Calculations on KBiHf2O6 (P4/mmm) with PBEsol yield an average volume per atom of 14 Å3/atom.

With PET-OMat-S (machine-learned potential), we obtain for CuAu-I GaAlAs2 ((001) biaxial strain, ε = -1%) an average volume per atom of 23 Å3/atom.

Calculations on WTiS2Se2 (P-6m2) with GFN1-xTB (tight binding) yield an average volume per atom of 18 Å3/atom.

With MACE-MPA-0 (machine-learned potential), we obtain for Ba2BiNbO6 (I4/m) an average volume per atom of 16 Å3/atom.

With LDA, we obtain for NbTi3Si4 (Pmmm) ((100) biaxial strain, ε = -0.75%) an average volume per atom of 14 Å3/atom.

With r2SCAN+rVV10, we obtain for Rb2NiTe2 (Immm) (+1% [010] uniaxial strain) an average volume per atom of 33 Å3/atom.

With PBE, we obtain for CoNiSn2 (Pnnm) an average volume per atom of 17 Å3/atom.

With PBEsol, we obtain for BaCaZr2O6 (P4/mmm) an average volume per atom of 14 Å3/atom.

Calculations on WTaAl10 (P312) with EAM (force field) yield an average volume per atom of 17 Å3/atom.

Calculations on Ca4AsBiO (I4mm) with LDA yield an average volume per atom of 23 Å3/atom.

With SevenNet-0 (machine-learned potential), we obtain for Ti2AlN (P63/mmc) (-1.6% biaxial strain in the (0001) plane) an average volume per atom of 13 Å3/atom.

Calculations on KLiBi2O6 (R32) with PBEsol yield an average volume per atom of 14 Å3/atom.

With MACE-MPA-0 (machine-learned potential), we obtain for PbSi2Ge3 (Cm) (+1.5% biaxial strain in the (100) plane) an average volume per atom of 25 Å3/atom.

With MACE-MPA-0+D3(BJ) (machine-learned potential), we obtain for BaSrTi2O6 (P4/mmm) (-0.5% biaxial strain in the (110) plane) an average volume per atom of 12 Å3/atom.

Calculations on ZrTi2N3 (C2/m) ((010) biaxial strain, ε = +2.4%) with CHGNet 0.3.0 (machine-learned potential) yield an average volume per atom of 11 Å3/atom.

Calculations on Li2TaPO6 (R3) with SevenNet-0 (machine-learned potential) yield an average volume per atom of 9 Å3/atom.

With PBE+U, we obtain for RbAlVO4 (Cm) an average volume per atom of 18 Å3/atom.

Experiment gives unstrained TiN (Fm-3m) a volume of 9.49 Å³/atom (diffraction). With GFN1-xTB (tight binding), we obtain for delta-titanium(III) nitride (+0.75% [111] uniaxial strain) an average volume per atom of 9 Å3/atom.

Calculations on phenacite-type trigermanium tetranitride ((0001) biaxial strain, ε = +1%) with PBE yield an average volume per atom of 13 Å3/atom.

Experimentally, unstrained TaNO (C2/m) has a volume of 13.51 Å³/atom (diffraction). With PBEsol, we obtain for TaNO (C2/m) (-1% [010] uniaxial strain) an average volume per atom of 13 Å3/atom.

With r²SCAN, we obtain for MgCdZn2Si2O8 (C2) ((010) biaxial strain, ε = -0.5%) an average volume per atom of 12 Å3/atom.

In the lab, unstrained Bi2S3 (Pnma) shows a volume of 24.91 Å³/atom (diffraction). Calculations on bismuth sulphide (Bi2S3) (Pnma) (-2% [010] uniaxial strain) with PET-MAD-S 1.6+D3(BJ) (machine-learned potential) yield an average volume per atom of 25 Å3/atom.

Calculations on CuIn2GeO6 (P-6m2) (+3% biaxial strain in the (11-20) plane) with CHGNet 0.3.0 (machine-learned potential) yield an average volume per atom of 12 Å3/atom.

Calculations on SiSn (I-4m2) with r²SCAN yield an average volume per atom of 22 Å3/atom.

As measured, BaTiO3 (Amm2) has a volume of 12.85 Å³/atom (diffraction). With r²SCAN, we obtain for barium metatitanate (BaTiO3) (Amm2) an average volume per atom of 13 Å3/atom.

In the lab, NiB (Cmcm) shows a volume of 8.02 Å³/atom (diffraction). With PBEsol, we obtain for nickel monoboride (NiB) (P63/mmc) an average volume per atom of 8 Å3/atom.

With SevenNet-0 (machine-learned potential), we obtain for Ti4PtZn (C2/m) an average volume per atom of 16 Å3/atom.

With PBE, we obtain for CdZnSeTe (R3m) ((10-10) biaxial strain, ε = -2.4%) an average volume per atom of 29 Å3/atom.

With PBEsol, we obtain for indium gallium zinc oxide (InGaZnO4) (R3m) (-1.2% [0001] uniaxial strain) an average volume per atom of 12 Å3/atom.

Calculations on NaP2BiSe6 (P21) with PBE yield an average volume per atom of 27 Å3/atom.

In experiments on unstrained SrBi2O6 (P-31m), the volume is 15.77 Å³/atom (diffraction). Calculations on SrBi2O6 (P-31m) (+1.5% [0001] uniaxial strain) with PBEsol yield an average volume per atom of 16 Å3/atom.

As measured, unstrained HfB2 (P6/mmm) has a volume of 9.90 Å³/atom (diffraction). Calculations on AlB2-type hafnium diboride (P6/mmm) (+0.8% [0001] uniaxial strain) with PBEsol yield an average volume per atom of 10 Å3/atom.